Task: estimate the PBE0 result for the silver cadmium indium sulfide AgCd2InS4 (space group I-42m, #121) (pressure: 1.5 GPa).
Answer: calculated Eg^dir 2.468 eV

Task: estimate the r2SCAN+D3(BJ)-ATM result for beta-dialuminium titanium pentaoxide (uniaxially strained by -1.2% along [010]).
Answer: calculated Eg^dir 3.707 eV

Task: estimate the PBEsol+D3(BJ) result for AgInP2Se5S (space group P1, #1).
Answer: calculated Eg^dir 0.854 eV

Q: What does HISS give for ordered ZnS0.75Te0.25 (space group Amm2, #38)?
A: The calculated Eg^dir is 2.109 eV.

Task: estimate the revTPSS result for AgGaTe2O8 (space group C2/m, #12) (remark: doubtful: the gap is so narrow that the bands may be crossed or inverted).
Answer: calculated Eg^dir 0.196 eV

Task: estimate the HSE06+D3(BJ) result for ScSb3SeTe5 (space group R3m, #160).
Answer: calculated Eg^dir 0.474 eV and direction-averaged hole mass mh (harmonic mean) 0.195 m_0

Q: What does TASK give for the indium gallium aluminum arsenide InGa4AlAs6 (space group P3m1, #156)?
A: The calculated Eg^dir is 1.206 eV.

Task: estimate the GW (G0W0@r2SCAN) result for chalcopyrite silver indium ditelluride.
Answer: calculated Eg^dir 0.902 eV
Measurements on it find a smallest direct gap of 1.12 eV (300 K, absorption).

Task: estimate the r2SCAN+SOC result for RbTlTeSe4 (space group Cm, #8).
Answer: calculated Eg^dir 1.105 eV

Task: estimate the HSE06 hybrid DFT result for CsPb2F5 (space group I4/mmm) (+0.8% uniaxial strain along [100]).
Answer: calculated Eg^dir 4.818 eV

Q: What does HSE06 hybrid DFT give for ordered Mg0.5Zn0.5O (space group P6_3mc, #186) (pressure: 1.5 GPa)?
A: The calculated Eg^dir is 3.339 eV.
Experiment gives Mg0.5Zn0.5O (alloy, P63mc) a band gap of 4.5 eV (film).

Task: estimate the optPBE-vdW result for MgCdSTe (space group P3m1, #156).
Answer: calculated Eg^dir 0.646 eV

Task: estimate the DFT-LDA result for GaAlB2N4 (space group Pm, #6) (ε_biax = +3% in the (010) plane).
Answer: calculated Eg^dir 3.447 eV

Q: What does HSE06 hybrid DFT give for SrCd2Bi2 (space group C2/m) (on the lattice of SrZn2Bi2)?
A: The calculated Eg^dir is 0.158 eV.

Task: estimate the DFT (PBEsol) result for Sr2AuAs (space group R3m).
Answer: calculated Eg^dir 0.381 eV

Task: estimate the M06 result for InPO4 (space group Cmmm) (+3.6% shear strain between [010] and [100]).
Answer: calculated Eg^dir 3.641 eV

Q: What does HSE06 hybrid DFT give for CdAl2SeTe3 (space group P1, #1) (uniaxial strain ∥ [010]: +3%, transverse dimensions constant)?
A: The calculated Eg^dir is 2.378 eV.

Q: What does rVV10 give for Hf2TiS3Se3 (space group R3, #146)?
A: The calculated Eg^dir is 0.693 eV.

Q: What does DD-RSH-CAM give for RbY2InS4 (space group P-6m2) (-1% biaxial strain in the (11-20) plane)?
A: The calculated Eg^dir is 3.353 eV.

Q: What does HSE06@PBE give for cesium hexachloropalladate (space group Fm-3m, #225)?
A: The calculated Eg^dir is 2.667 eV.

Task: estimate the HSE06 hybrid DFT result for Be2Zn3CdSe2Te4 (space group C2, #5).
Answer: calculated Eg^dir 2.196 eV

Task: estimate the r2SCANh result for the potassium sodium copper selenide KNaCu2Se2 (space group P-3m1, #164) (ε_biax = -3% in the (0001) plane).
Answer: calculated Eg^dir 1.216 eV

Task: estimate the M06-SX result for zinc carbodiimide (space group I-4m2, #119).
Answer: calculated Eg^dir 4.950 eV

Task: estimate the HSE06 hybrid DFT result for GaAl2N3 (space group Immm).
Answer: calculated Eg^dir 4.278 eV
Experimentally, GaAl2N3 (alloy, P63mc) has a band gap of 4.87 eV (film, optical transmittance and reflectance).

Q: What does CAM-B3LYP give for ordered HfS1.5Se0.5 (space group Pm, #6) (ε_biax = -0.75% in the (100) plane)?
A: The calculated Eg^dir is 4.272 eV.

Q: What does HSE06 hybrid DFT give for Sr2AuO2Cl (space group R-3m)?
A: The calculated Eg^dir is 3.816 eV.

Task: estimate the GW (G0W0@HSE06) result for thallium bismuth disulfide (space group R3m, #160).
Answer: calculated Eg^dir 1.215 eV
Experimentally, TlBiS2 (R-3m) has a band gap of 0.4 eV.

Q: What does GW (G0W0@PBE) give for half-Heusler titanium cobalt antimonide (ε_biax = +1.5% in the (001) plane)?
A: The calculated Eg^dir is 2.012 eV.

Q: What does HSE06 hybrid DFT give for Cs3Au3P2 (space group R-3m) (+1.5% uniaxial strain along [11-20])?
A: The calculated Eg^dir is 1.802 eV, the E_strain is 0.274 meV/atom and the uniaxial stress (tension positive) is 0.173 GPa.

Task: estimate the HSE06 hybrid DFT result for NaNCO (space group R-3, #148).
Answer: calculated Eg^dir 6.396 eV

Task: estimate the HSE06 hybrid DFT result for Zn2GeO4 (space group Cmmm) (on the lattice of Zn2SnO4).
Answer: calculated Eg^dir 2.317 eV
In the lab, unstrained Zn2GeO4 (R-3) shows a band gap of 4.68 eV.

Q: What does DD-RSH-CAM give for K4ZnSb2 (space group R-3m) (+2% biaxial strain in the (10-10) plane)?
A: The calculated Eg^dir is 1.901 eV.